Computed values

In experiments on Mn2Ga5 (P4/mbm) at ambient pressure, the volume is 15.19 Å³/atom (293 K, diffraction).
Q: What does PBEsol give for tetragonal Mn₂Ga₅ (P4/mbm, No. 127) (at 12 gigapascals)?
A: The volume is 13.2 Å³/atom.

Q: What does MACE-MPA-0 (machine-learned potential) give for YCoGa5 (P4/mmm) (+0.75% biaxial strain in the (001) plane)?
A: The volume is 17.6 Å³/atom.

Task: estimate the PBEsol result for hexagonal Cu₁₀AlPt (P-62m, No. 189).
Answer: volume 11.9 Å³/atom

Task: estimate the PBEsol result for triclinic In₃TeSeS₂ (P-1, No. 2) (P-1-type order, 60% pairs of dissimilar atoms).
Answer: volume 24.7 Å³/atom

Task: estimate the PET-OMat-S (machine-learned potential) result for Sc2GeSe4 (P-1).
Answer: volume 24.6 Å³/atom

In the lab, unstrained ZnTa2O6 (Pbcn) shows a volume of 11.32 Å³/atom (diffraction).
Task: estimate the PBEsol result for monoclinic ZnTa₂O₆ (C2, No. 5) (-2.4% equibiaxial strain in (001)).
Answer: volume 12.1 Å³/atom

Experimentally, unstrained Ba2CaCu2Tl2O8 (I4/mmm) has a volume of 14.52 Å³/atom (diffraction).
Q: What does PET-MAD-S 1.6 (machine-learned potential) give for Tl-2212 (Ba₂CaCu₂Tl₂O₈) (+0.8% uniaxial deformation along [100])?
A: The volume is 14.8 Å³/atom.

Task: estimate the HSE06 result for hexagonal Y₂Cu₂Se (P-6m2, No. 187).
Answer: volume 21.6 Å³/atom

Experiment gives MoB (I41/amd) a volume of 10.23 Å³/atom (diffraction).
Q: What does HSE06 give for tetragonal MoB?
A: The volume is 10.1 Å³/atom.

Q: What does PET-OMat-S (machine-learned potential) give for monoclinic Zr₂Ir₂Al₃Ga (Cm, No. 8)?
A: The volume is 17.1 Å³/atom.

Task: estimate the r²SCAN result for rhombohedral Ta₅W₂ (R-3m, No. 166).
Answer: volume 17.3 Å³/atom

Task: estimate the SOGGA result for tetragonal CaAg₆Ge₂ (P4/mmm, No. 123) (+2% equibiaxial strain in (001)).
Answer: volume 18.5 Å³/atom

Task: estimate the r²SCAN result for cubic CoNb (Pm-3m, No. 221).
Answer: volume 14.6 Å³/atom

Task: estimate the PET-OMat-S (machine-learned potential) result for monoclinic Mg₂Co₂Ga₃ (C2/m, No. 12) (-2% equibiaxial strain in (001)).
Answer: volume 15.3 Å³/atom

Task: estimate the MACE-MPA-0 (machine-learned potential) result for GdPdGa (P-62m).
Answer: volume 20.5 Å³/atom

Task: estimate the HSE06 result for SrTaSbO6 (P312).
Answer: volume 14.6 Å³/atom